Simulation summary

- rhombohedral SrOsF₆ (R3̄m, #166): SevenNet-0 (machine-learned potential) wavenumber of the lowest-lying optical phonon at the Brillouin zone centre (negative if imaginary) -63.41 cm^-1
- orthorhombic Fe₄Ni₃Pt₂ (Imm2, #44): MACE-MPA-0 (machine-learned potential) cell volume per atom 13 Å3/atom
- monoclinic CH₇N₇O₄ (Pc, #7), at 4 GPa: HSE06+D3(BJ) calculated smallest direct gap 3.501 eV
- tetragonal La₃RhSe₂ (I4/mmm, #139): TM cell volume per atom 28 Å3/atom
- Ca5Bi2O2 (P4/mmm), +3.6% biaxial strain in the (001) plane: evGW0@r²SCAN onset energy of strong light absorption (abs. coeff. 10/μm) 2.832 eV, reflectivity R(λ = 589 nm) 22.44 %, n at 589 nm 2.800, extinction coefficient at 589 nm 0.000, n at 193 nm 1.480, extinction coefficient at 193 nm 2.264
- tetragonal TiNi₂Ga (P4/mmm, #123): BEEF-vdW incompressibility 145 GPa
- monoclinic ordered Zn₀.₅Hg₀.₅AsP (C2, #5), C2 ordered phase, 50% dissimilar pairs: r²SCAN DOS near E_F (about ±0.4 eV) 0.056 states/eV per atom
- NaCl-type SrO: optPBE-vdW incompressibility 88 GPa [observed: bulk modulus = 89.28 GPa (298 K, isothermal)]
- monoclinic ordered KZr₀.₅Ti₀.₅O₃ (Cm, #8): DD-r²SCANH calculated smallest direct gap 5.106 eV
- orthorhombic ScGeNO₂ (Imma, #74): PBEsol hole effective mass m_h* harmonically averaged over directions 0.677 mₑ, median photon energy of the optical transitions 5.964 eV
- YNiO2 (P4/mmm), on the lattice of LaNiO2: r²SCAN (remark: doubtful) magnetization M 0.2 μB/atom
- monoclinic La₃Ni₄Ga₂ (C2/m, #12): r²SCAN cell volume per atom 20 Å3/atom [observed: volume = 19.89 Å³/atom (diffraction)]
- PbPo (F-43m): r²SCAN crystallographic density D_x 6.764 g/cm3, ⟨d_NN⟩ 3.213 Å, unit-cell edge length a 7.421 Å, average Pb-site bond length (4 nearest neighbors) 3.213 Å [observed: PbPo (halite, Fm-3m): density = 9.6 g/cm³]
- monoclinic ordered GeS₀.₂₅Se₀.₇₅ (Pm, #6): mBJ hole effective mass m_h* harmonically averaged over directions 1.159 mₑ
- cubic Fe₇Al (Fm3̄m, #225): PBEsol (remark: doubtful: the cell is unstable against strain in DFT) elastic stiffness constant C11 46.63 GPa, elastic stiffness constant C12 92.65 GPa, elastic stiffness constant C44 75.09 GPa
- zinc-blende BeS (F-43m), +1.5% biaxial strain in the (111) plane, other dimensions held: WC calculated smallest direct gap 5.314 eV
- triclinic C₆H₂B₂Cl₂O₄ (P1̄, #2): r²SCAN+D3(BJ) longest center-to-vertex distance in the B coordination polyhedron 1.380 Å
- Hg3Mn3Se2Te4 (P3m1): SevenNet-0 (machine-learned potential) E_f -0.2 eV per atom
- orthorhombic Sc₂Te₃ (Fddd, #70), biaxial ε_∥ = +1.5%, (100) plane: HSE06 calculated energy band gap 0.7 eV
- monoclinic Ba₂Bi₂O₇ (C2/m, #12): PBEsol CBM effective mass 0.55 mₑ
- MgGa2O4 (Pnma): PBEsol CBM effective mass 0.26 mₑ
- Ba3CaSn2O9 (P-3m1), -3% biaxial strain in the (10-10) plane: vdW-DF2 cell volume per atom 16 Å3/atom
- triclinic C₁₁H₆ClO₃P (P1̄, #2): PET-MAD-S 1.6+D3(BJ) (machine-learned potential) wavenumber of the lowest-lying optical phonon at the Brillouin zone centre (negative if imaginary) 41.78 cm^-1
- tetragonal RuIn₃ (P4₂/mnm, #136), biaxial ε_∥ = +2%, (110) plane: WC calculated energy band gap 0.2 eV